Simulation summary

| crystal | symmetry | case | method | result | expt. |
|---|---|---|---|---|---|
| Ca3Cs3H2Br7 | P4/mmm | - | r2SCAN+rVV10 | volume 32.1 Å³/atom | - |
| LiNiO2 (lithium nickelate) | I4_1/a | u: 9.8, double counting: following, kelvin: 600 | PBEsol+DMFT at 600 K with U = 9.8 eV, paramagnetic | paramagnet's gap by DMFT 0.3 eV; paramagnet's largest lasting local moment along one axis by DMFT 1.0 μB; largest instantaneous local moment along one axis by DMFT 1.37 μB | LiNiO2 (R-3m): band gap = 0.4 eV (powder) |
| RhMoP | P-62m | - | DFT (PBE) | volume 13.8 Å³/atom | - |
| Pb11Ba5F32 | Pm | - | PBE0 | formation energy -2.91 eV/atom | - |
| MnAsO4 (manganese(III) arsenate) | Cmmm | - | r2SCAN+U | net magnetic moment 0.00 μB/atom | - |
| K3P7 | R3c | - | HSE06 hybrid DFT | computed least direct gap 3.08 eV; density 1.85 g/cm³; energy above competing phases 5 meV/atom | - |
| BeRb4P2 | R-3m | - | r2SCAN+rVV10 | formation energy -0.49 eV/atom | - |
| Rh4Pt4In2P | P4/mmm | - | r2SCAN meta-GGA | net magnetic moment 0.00 μB/atom | - |
| HgTlF3 | Pm-3m | compare: mixture | RPBE | band gap in RPBE 1.36 eV | - |
| HgAu2SiTe4 | I-4 | - | r2SCAN+rVV10 | density 7.74 g/cm³; energy above competing phases 77 meV/atom; cohesive energy 2.93 eV/atom | - |
| FeCdCl4 | P-42c | - | r2SCAN+U | formation energy -1.20 eV/atom | - |
| LiBePO4 (lithium beryllium phosphate) | I-4 | - | r2SCAN meta-GGA | formation energy -2.68 eV/atom | - |
| Cu3BrCl2 | Imm2 | spin-paired calculation | r2SCAN+rVV10 | shear modulus 9 GPa; Young's modulus 26 GPa | - |
| Cr3O4(OH)2 | C2/m | - | r2SCAN+U | volume 8.5 Å³/atom | - |
| KNbS2 | P63/mmc | - | r2SCAN meta-GGA | net magnetic moment 0.00 μB/atom | - |
| Be2B2O5 | Cmc2_1 | - | HSE06 hybrid DFT | computed least direct gap 9.74 eV | - |
| BaRh5Ge3 | Cmcm | - | r2SCAN meta-GGA | density 8.99 g/cm³; cohesive energy 5.11 eV/atom; states at Fermi level 0.868 per eV per atom | - |
| AlFeLiSi | F-43m | - | r2SCAN meta-GGA | largest atomic moment 1.64 μB; magnetisation 0.00 T; size of the spin polarisation at Fermi level 0.0 %; lead of parallel spins over the best other order -35 meV per magnetic atom | - |
| W6Ta3As | P4/mmm | - | r2SCAN meta-GGA | formation energy -0.01 eV/atom | - |
| HgCs4As2 | R-3m | - | DFT (PBE) | volume 49.5 Å³/atom | - |
| BaRh2AsP | P4/nmm | - | r2SCAN meta-GGA | net magnetic moment 0.00 μB/atom | - |
| MgLuRbF6 | F-43m | - | r2SCAN+rVV10 | formation energy -3.90 eV/atom | - |
| Cu2La9S8 | R-3m | - | r2SCAN meta-GGA | formation energy -2.07 eV/atom | - |
| ZnBaS2 | P3_121 | - | HSEsol | computed band gap 3.85 eV | - |
| Hf11Ge5O32 | P-4 | - | r2SCAN meta-GGA | net magnetic moment 0.00 μB/atom | - |
| TiZrLi2O4 | I-4m2 | - | r2SCAN meta-GGA | density 4.67 g/cm³; energy above competing phases 48 meV/atom; cohesive energy 5.98 eV/atom; states at Fermi level 0.16 per eV per atom | - |
| Sr2CuFeO6 | Fm-3m | - | r2SCAN+U | formation energy -1.91 eV/atom | - |
| CdGeO3 (cadmium metagermanate) | R-3c | - | r2SCAN meta-GGA | net magnetic moment 0.00 μB/atom | - |
| TiB | Pnma | - | r2SCAN meta-GGA | formation energy -0.89 eV/atom | formation enthalpy = -160.25 kJ/mol (298 K) |
| Pt3Mg5Nd | Amm2 | - | DFT (PBEsol) | volume 19.6 Å³/atom | - |
| Be2KF5 | P-3 | - | r2SCAN meta-GGA | formation energy -3.38 eV/atom | - |
| LuLi4As2 | R-3m | - | r2SCAN+rVV10 | bulk modulus 54 GPa | - |